{"compound": "brannerite-type MgO6V2", "space_group": "C2/m", "method": "r2SCAN+rVV10", "remark": "without LO-TO splitting", "highest phonon wavenumber at q = 0 (without LO–TO splitting) [cm-1]": 948, "experiment": "highest zone-centre phonon 922 cm⁻¹ (monoclinic brannerite-type, powder, 300 K, Raman)"}
{"compound": "Be2F3O3V", "space_group": "C2", "method": "r2SCAN meta-GGA", "remark": "without LO-TO splitting", "highest phonon wavenumber at q = 0 (without LO–TO splitting) [cm-1]": 1049}
{"compound": "O3RaSb", "space_group": "Fm-3m", "method": "r2SCAN+rVV10", "remark": "without LO-TO splitting", "highest phonon wavenumber at q = 0 (without LO–TO splitting) [cm-1]": 594}
{"compound": "Al2CaTe4", "space_group": "I-4", "method": "r2SCAN+rVV10", "remark": "without LO-TO splitting", "highest phonon wavenumber at q = 0 (without LO–TO splitting) [cm-1]": 341}
{"compound": "F3GeRb", "space_group": "P21/m", "method": "r2SCAN meta-GGA", "remark": "without LO-TO splitting", "highest phonon wavenumber at q = 0 (without LO–TO splitting) [cm-1]": 566}
{"compound": "AlNaO8Si3", "space_group": "P-4", "method": "r2SCAN meta-GGA", "remark": "without LO-TO splitting", "highest phonon wavenumber at q = 0 (without LO–TO splitting) [cm-1]": 1133}
{"compound": "RbBF4", "space_group": "R3m", "method": "r2SCAN meta-GGA", "remark": "without LO-TO splitting", "highest phonon wavenumber at q = 0 (without LO–TO splitting) [cm-1]": 1057}
{"compound": "In2O4Sr", "space_group": "Fd-3m", "method": "HSE06 hybrid DFT", "remark": "without LO-TO splitting", "highest phonon wavenumber at q = 0 (without LO–TO splitting) [cm-1]": 606}
{"compound": "AgCl6LaRa", "space_group": "P-6", "method": "r2SCAN+rVV10", "remark": "without LO-TO splitting", "highest phonon wavenumber at q = 0 (without LO–TO splitting) [cm-1]": 233}
{"compound": "AsF6K", "space_group": "F-43m", "method": "r2SCAN+rVV10", "remark": "without LO-TO splitting", "highest phonon wavenumber at q = 0 (without LO–TO splitting) [cm-1]": 686, "experiment": "AsF6K (R-3): highest zone-centre phonon 703 cm⁻¹ (powder, infrared absorption)"}
{"compound": "LiAu(OH)2", "space_group": "Ibam", "method": "r2SCAN+D4", "remark": "without LO-TO splitting", "highest phonon wavenumber at q = 0 (without LO–TO splitting) [cm-1]": 3699}
{"compound": "BH10Li4N3", "space_group": "I213", "method": "r2SCAN meta-GGA", "remark": "without LO-TO splitting", "highest phonon wavenumber at q = 0 (without LO–TO splitting) [cm-1]": 3497}
{"compound": "AgMo2O8Sc", "space_group": "P-3m1", "method": "r2SCAN meta-GGA", "remark": "without LO-TO splitting", "highest phonon wavenumber at q = 0 (without LO–TO splitting) [cm-1]": 976}
{"compound": "fergusonite NbNdO4", "method": "r2SCAN meta-GGA", "remark": "without LO-TO splitting", "highest phonon wavenumber at q = 0 (without LO–TO splitting) [cm-1]": 810}
{"compound": "AlF6Lu", "space_group": "R-3", "method": "r2SCAN+rVV10", "remark": "without LO-TO splitting", "highest phonon wavenumber at q = 0 (without LO–TO splitting) [cm-1]": 635}
{"compound": "O4SnW", "space_group": "P213", "method": "r2SCAN+rVV10", "remark": "without LO-TO splitting", "highest phonon wavenumber at q = 0 (without LO–TO splitting) [cm-1]": 970, "experiment": "highest zone-centre phonon 955.8 cm⁻¹ (Raman and infrared spectroscopy)"}
{"compound": "NaSe4Tl3", "space_group": "P4/mcc", "method": "r2SCAN+rVV10", "remark": "without LO-TO splitting", "highest phonon wavenumber at q = 0 (without LO–TO splitting) [cm-1]": 201}
{"compound": "Nd2Ti2O7", "space_group": "Fd-3m", "method": "r2SCAN meta-GGA", "remark": "without LO-TO splitting", "highest phonon wavenumber at q = 0 (without LO–TO splitting) [cm-1]": 739}
{"compound": "AlAs2AuLi2", "space_group": "Ibam", "method": "r2SCAN+rVV10", "remark": "without LO-TO splitting", "highest phonon wavenumber at q = 0 (without LO–TO splitting) [cm-1]": 359}
{"compound": "CaO6Pb2Te", "space_group": "R-3", "method": "r2SCAN meta-GGA", "remark": "without LO-TO splitting", "highest phonon wavenumber at q = 0 (without LO–TO splitting) [cm-1]": 722}
{"compound": "I2NbO", "space_group": "C2", "method": "r2SCAN+rVV10", "remark": "without LO-TO splitting", "highest phonon wavenumber at q = 0 (without LO–TO splitting) [cm-1]": 462, "experiment": "highest zone-centre phonon 612 cm⁻¹ (Raman)"}
{"compound": "TaCO4", "space_group": "Cmmm", "method": "r2SCAN+rVV10", "remark": "without LO-TO splitting", "highest phonon wavenumber at q = 0 (without LO–TO splitting) [cm-1]": 1718}
{"compound": "ordered Sn0.5Ge0.5Te", "space_group": "Cm", "method": "r2SCAN+rVV10", "remark": "without LO-TO splitting", "highest phonon wavenumber at q = 0 (without LO–TO splitting) [cm-1]": 156}
{"compound": "Rb2NiTe2", "space_group": "Immm", "method": "r2SCAN meta-GGA", "remark": "without LO-TO splitting", "highest phonon wavenumber at q = 0 (without LO–TO splitting) [cm-1]": 233}